DFT results

NaCl-type LiBr by HSE06+D3 => ΔH_f -1.74 eV per atom [experimental value: formation enthalpy = -350 kJ/mol (cubic)]
Mn4Nb2O9 (P-3c1) by revPBE => ΔH_f -1.90 eV per atom
ThSi (Pnma) by HSEsol => ΔH_f -0.83 eV per atom [experimental value: formation enthalpy = -128 kJ/mol (orthorhombic, 298 K)]
xenotime ErPO4 by HSEsol => ΔH_f -3.31 eV per atom [experimental value: formation enthalpy = -1985 kJ/mol (powder, 298 K, oxide-melt drop solution calorimetry)]
rock-salt MgS by vdW-DF-cx => ΔH_f -1.56 eV per atom [experimental value: formation enthalpy = -351.6 kJ/mol (298 K)]
B4C (Cm) by GGA-PBE => ΔH_f -0.10 eV per atom [experimental value: B4C (R-3m): formation enthalpy = -72 kJ/mol]
K3NaSn3Se8 (P4/nbm) by LDA => ΔH_f -0.76 eV per atom
Zn2PN3 (Cmc21) by HSE06+D3 => ΔH_f -0.55 eV per atom